First-principles data

PBEsol predicts that WMo3 in R-3m has a calculated band gap Eg of 0.00 eV.
PBEsol gives B4 MgSe a VRH shear modulus G of 14.50 GPa, a polycrystalline Young's modulus (Hill) of 39.51 GPa, a C11 of 69.17 GPa, a C12 of 41.23 GPa and a C13 of 35.73 GPa.
PBE gives Fe4TaY in P-6m2 (spins ferromagnetic) a unit-cell parameter a of 4.982 Å, a lattice parameter c of 8.100 Å, a D_calc of 9.408 g cm⁻³ and a mean NN distance of 2.607 Å.
r2SCAN gives Ge2MgO7Sn in C2 a cell volume per atom of 12.2 Å3/atom.
r2SCAN gives LaPd2Al3 in P6/mmm a cell volume per atom of 18.6 Å3/atom. In the lab, LaPd2Al3 (P6/mmm) shows a volume of 18.51 Å³/atom (diffraction).
PBE predicts that HfO6Sr2Ti in P4/mcc has an energy relative to the ordered I4/m structure of 8.681 meV atom⁻¹.
GLLB-SC predicts that AlAs6Ga6InP2 in Cm has a calculated direct band gap of 1.400 eV.
r2SCAN gives Pt8GeSi7 in Cm a density of states N(E) averaged over approximately EF ± 0.4 eV of 0.237 states/eV per atom.
r2SCAN gives CdSe in Fm-3m (remark: doubtful) a density of states N(E) averaged over approximately EF ± 0.2 eV of 0.061 states/eV per atom.
PBE predicts that 2H-GaP (+1.5% biaxial strain in the (0001) plane, other dimensions held) (remark: doubtful) has an orientationally averaged electronic relative permittivity εr,∞ of 10.62. In the lab, unstrained GaP (zincblende, F-43m) shows an electronic permittivity of 9.04.
PBE gives Ga3Ni3P4Cl4 in Imm2 (on the lattice of Fe3Ni3P4Cl4) a mean NN distance of 2.227 Å and an avg. 1NN shell distance (Ga site) of 2.382 Å.
PBE gives C2Si9Sn in P3 (+1% biaxial strain in the (0001) plane) a unit-cell parameter a of 6.391 Å, a lattice parameter c of 6.031 Å, a D_calc of 3.078 g cm⁻³, a mean NN distance of 2.030 Å, a d_min(Si–first shell) of 1.917 Å and a longest Si bond length in the first coordination shell of 2.418 Å.
PBE+D3(BJ) predicts that S2Se6TiW3 in Pm has a cell volume per atom of 19.5 Å3/atom.
MACE-MPA-0 (machine-learned potential) gives Br3ClRb4 in Im-3m a formation energy from the elements of -1.87 eV per atom.
r²SCAN+D3(BJ)-ATM gives tetragonal perovskite O3RbTa in P4mm a total-energy difference E − E_Amm2 of 0.07 meV atom⁻¹.
PBEsol gives 51R-CSi a cell volume per atom of 10.3 Å3/atom. As measured, CSi (R3m) has a volume of 10.34 Å³/atom (51-layer polytype, diffraction).
HSE03 predicts that KO6ScTi2 in Amm2 has a calculated band gap Eg of 3.63 eV.
LDA predicts that Cl2Co in P-3m1 (on the lattice of CoBr2) (remark: without LO-TO splitting) has a highest phonon wavenumber at q = 0 (without LO–TO splitting) of 253 1/cm.
MACE-MPA-0 (machine-learned potential) predicts that CaCu2O4Sr in P4/mmm has a cell volume per atom of 12.8 Å3/atom.
EAM (force field) predicts that Ag3Co in P-6m2 (+1% biaxial strain in the (0001) plane) has a strain energy per atom of 2.091 meV atom⁻¹ and an average in-plane stress (tensile positive) of 2.079 GPa.
PBEsol gives B2 AlNi a cell volume per atom of 11.7 Å3/atom. As measured, it has a volume of 11.96 Å³/atom (diffraction).
PBEsol predicts that Pb2SeTe in P3m1 has a cell volume per atom of 38.5 Å3/atom.
PW91 gives Co2RhRu in P3m1 (+0.75% biaxial strain in the (0001) plane) a total magnetic moment per atom of 0.75 μB/atom.
MACE-MPA-0 (machine-learned potential) gives Ba2NbO6Ti in P4/mmm (at 7.5 GPa) (remark: without LO-TO splitting) a highest phonon wavenumber at q = 0 (without LO–TO splitting) of 525 1/cm.